Calculated properties

MgBe2Te3 in Cmc21, against: water by G0W0 from r²SCAN -> computed E_g^QP (G₀W₀) 3.77 eV
V72Ge23AsN24 in Fmm2, without spin polarization by DFT-r2SCAN -> formation enthalpy -0.81 eV per atom
Ga5Sb3Te3 in Pmm2 by r²SCAN+rVV10 -> formation enthalpy -0.28 eV per atom
MgIn3 in Pm-3m, (110) surface by r²SCAN+rVV10 -> surface energy σ 0.63 J/m2
CsCuTe3 in C2/c by DFT-HSE06 -> formation enthalpy -0.47 eV per atom
K7Ca8Bi8MgCl48 in P1 by DFT-PBEsol -> formation enthalpy -1.73 eV per atom
LaSbO4 in P21/c by G0W0 from r²SCAN (with r²SCAN's spin-orbit coupling added) -> computed direct QP gap (G₀W₀+SOC) 5.61 eV, computed E_g,dir − E_g (G0W0+SOC) 0.00 eV
Ca3MoO6 in P21/c by HSEsol -> computed minimum direct band gap 4.13 eV, mass per unit volume 4.17 g cm⁻³, decomposition energy (negative if stable) 13 meV/atom
Sm3Ni6Ga2 in Im-3m by DFT-r2SCAN -> average volume per atom 16.2 Å³ per atom [observed: volume 16.45 Å³/atom (diffraction)]
PrRhBr in P-3m1 by r²SCAN+D4 -> mass per unit volume 6.34 g cm⁻³, decomposition energy (negative if stable) 9 meV/atom, electronic density of states at the Fermi level N(E_F) 0.11 per eV per atom
CsYGeS4 in P21 by DFT-HSE06 -> computed minimum direct band gap 3.62 eV, bandgap calculated with spin–orbit coupling (SOC) 3.57 eV
AlVO3 in R-3 by DFT-HSE06 -> average volume per atom 9.3 Å³ per atom
AgZn2GaSe4 in I-42m by r²SCAN+rVV10 -> formation enthalpy -0.66 eV per atom
Li2CaAu3 in P63/mmc, (10-14) face by DFT-r2SCAN -> surface energy σ 0.75 J/m2
TaVO4 in I41md by r²SCAN+rVV10 -> formation enthalpy -2.99 eV per atom
PbPo2 in I4/mcm by r²SCAN+rVV10 -> average volume per atom 35.5 Å³ per atom